orthorhombic NbSb2O7F [Cmmm] / DFT (LDA) / computed energy band gap 0.00 eV
cubic ZnY2S4 [Fd-3m] / DFT-PBEsol / longitudinal sound velocity vl (polycrystalline) 5.407 km/s / polycrystalline shear wave velocity 2.781 km/s / Debye temperature from elastic constants 326.6 K
CdSbS2Br [C2/m], (010) surface, 7.8 Å film / r2SCAN+D3(BJ) (remark: doubtful: it includes the strain energy of another functional's geometry) / γ_surf 0.40 J m-2
trigonal ZnCdMgTe3 [P3m1], bismuth atom occupying a tellurium lattice site (next to 4 Cd), site fraction 1/18 / r2SCAN+D3(BJ) (remark: doubtful: the moment doesn't fit the electron count, so bands are partly filled on this k-mesh) / net spin magnetic moment per cell 0.556 μB / largest local spin magnetic moment μ_spin 0.108 μB
trigonal MoNbSSe3 [P3m1], neutral niobium monovacancy, 24 atoms per supercell, pure elements as reference / PET-MAD-S 1.6 (machine-learned potential) (remark: doubtful: it includes the strain energy of another functional's geometry) / defect formation enthalpy ΔHf 4.99 eV
orthorhombic Ni3FeSi2 [Amm2] / DFT-PBEsol / enthalpy of formation -0.42 eV per atom
Zr2InC MAX phase [P63/mmc], B substituting for C, 1 in 8 / DFT-PBE / average DOS within approximately ±0.4 eV of the Fermi level 0.378 states/eV per atom
orthorhombic CrCoS2Br2 [Pmm2], atomically thin sheet, 2-layer stack / rev-vdW-DF2 (remark: doubtful) / average DOS within approximately ±0.2 eV of the Fermi level 0.209 states/eV per atom / spin polarization around the Fermi energy 38.15 %
CuPt-ordered In0.5Ga0.5Sb, (11-20) surface plane, 9.1 Å thin film / DFT-PBE / ionization potential (IP) 4.59 eV
Te [Pm-3m] / SevenNet-l3i5 (machine-learned potential) / isotropic shear modulus μ (Hill approximation) 7.10 GPa / isotropic Young's modulus in the Voigt–Reuss–Hill (VRH) scheme 20.28 GPa / elastic constant C11 73.74 GPa / elastic constant C12 32.81 GPa / elastic constant C44 2.83 GPa / Poisson's ratio from the Hill-averaged bulk and shear moduli 0.427; vs measured: Te (P3121): Young's modulus 41 GPa; Te (hexagonal, P3121): Poisson's ratio 0.33; Te (trigonal, P3121): shear modulus 16 GPa
B2SbAs [P-4m2] / DFT-PBEsol / crystallographic density Dx 5.775 g/cm^3 / average nearest-neighbour interatomic distance 2.141 Å / average distance between Sb and its 4 nearest neighbours 2.228 Å / average distance between As and its 4 nearest neighbours 2.112 Å
SiC [P3m1], B substituting for C (site 4 of 5), 1 in 20 / SevenNet-l3i5 (machine-learned potential) / ΔE_sub 1.70 eV
cubic Al2NiRu [Fm-3m], neutral antisite ruthenium on the nickel sublattice, supercell size: 32 atoms / DFT-PBE / average DOS within approximately ±0.4 eV of the Fermi level 0.274 states/eV per atom
4H-ZnS / B3LYP / computed max. energy gap near EF 3.597 eV / computed energy of the lowest unoccupied state relative to the highest occupied state 3.597 eV; vs measured: band gap 3.85 eV (4H)
beta-MgCl2 [P-3m1], neutral Mg vacancy, under +1% of biaxial strain in the (0001) plane, 27-atom cell, Mg-rich / MACE-MPA-0+D3(BJ) (machine-learned potential) / defect formation enthalpy ΔHf 7.12 eV
orthorhombic MgSiN2, (1 0 0) surface plane, 5.3 Å thin film / DFT-PBE / computed energy band gap 2.27 eV; vs measured: bulk MgSiN2 (wurtzite-type superstructure, orthorhombic, Pna21): band gap 5.6 eV (powder, X-ray absorption and emission spectroscopy)
zinc-blende InP [F-43m], (110) surface, 10.4 Å film / HSE06@PBE / ionization potential (IP) 5.57 eV; vs measured: ionisation energy 5.85 eV ((110) face, photoemission)
orthorhombic ordered PdGe0.5Si0.5 [Pmn21], (1 0 0) surface plane, 3.5 Å thin film / DFT (LDA) / average DOS within approximately ±0.2 eV of the Fermi level 0.433 states/eV per atom
rhombohedral ordered Hf0.5Zr0.5C [R-3m], (10-10) surface plane, 5.7 Å thin film / DFT-PBEsol / work function φ 3.95 eV
monoclinic ZnMg2Si3N6 [Cm], (0 1 0) surface plane, 4.6 Å thin film / DFT-PBE / ionization potential (IP) 5.04 eV
GaAl4P5 [Imm2] / HSEsol / computed max. energy gap near EF 2.187 eV / computed energy of the lowest unoccupied state relative to the highest occupied state 2.187 eV
wurtzite InN, (11-20) surface plane, 7.2 Å thin film / B3LYP / computed energy band gap 1.55 eV; vs measured: bulk InN (P63mc): band gap 0.7 eV (photoluminescence)
monoclinic Bi2RuSr [C2/m], neutral bismuth monovacancy (8-fold site), 32 atoms per supercell, pure elements as reference / AM05 (remark: doubtful) / defect formation enthalpy ΔHf 1.11 eV
WGeSi, (100) film, about 8 Å thick, with Sn for the outermost Ge / DFT-PBEsol / average nearest-neighbour interatomic distance 2.592 Å / vertical distance between the top and bottom atoms 7.376 Å / nearest-neighbour distance from a substitution site to the rest of the slab 2.773 Å
TiO2 [Pnma], (001) surface, 18.0 Å film / DFT-PBEsol / computed minimum direct energy gap 2.828 eV; vs measured: bulk TiO2 (anatase, I41/amd): smallest direct gap 3.5 eV
Zr2Ti2CrN5 [Immm], (010) surface, 4.4 Å film / DFT-PBEsol / average DOS within approximately ±0.2 eV of the Fermi level 0.471 states/eV per atom / spin polarization around the Fermi energy 8.84 % / largest local spin magnetic moment μ_spin 2.173 μB
rhombohedral ordered Sn0.5Ge0.25Si0.25 [R3m], (11-20) surface plane, H-terminated 8.7 Å slab / DFT-PBEsol / computed energy band gap 0.87 eV
trigonal Al3Cu2 [P-3m1], (10-10) surface plane, 3.6 Å thin film / DFT-PBEsol / work function φ 4.21 eV
hcp Cd [P63/mmc], tin at a substitutional site, (0001)-oriented, in-plane biaxial strain of +2%, 1 of 36 sites doped / r2SCAN+rVV10 (remark: doubtful: it includes the strain energy of another functional's geometry) / ΔE_sub 0.52 eV
MgMn6Sn5Ge [P6mm] / DFT-PBEsol / V/N 16.4 A^3/atom
monoclinic Al2S3 [Cc], iodine atom occupying a sulfur lattice site (site 3 of 3), site fraction 1/18 / DFT-PBE / computed max. energy gap near EF 1.893 eV / computed energy of the lowest unoccupied state relative to the highest occupied state 0.184 eV; vs measured: undoped Al2S3 (P61): band gap 4.1 eV
ZrSSe [P3m1], sheet, 5 layers / DFT (LDA) (remark: doubtful) / ionization potential (IP) 5.93 eV